With DFT (r2SCAN), we obtain for Na$_{2}$S$_{4}$SbSc (space group P2/m) a mean bond length between the S site and its 6 nearest neighbours of 2.785 Å.
Calculations on β-AgMgSb (space group P4/nmm) with PET-OMAD-S (machine-learned potential) yield a V/N of 22 Å3/atom. Experimentally, AgMgSb (I-4c2) has a volume of 22.27 Å³/atom (diffraction).
Calculations on Cu2FeBr4 (space group I-42m) with DFT (LDA) yield a DOS near E$_{F}$ (about ±0.4 eV) of 0.487 states/eV per atom and a largest on-site spin moment of 3.228 μB.
With DFT (r2SCAN), we obtain for Al$_{3}$GaN$_{2}$P$_{2}$ (space group P3m1) (+4.5% biaxial strain in the (0001) plane, other dimensions held) a lowest optical-branch frequency at the BZ center (negative for an imaginary mode) of 92.83 cm-1.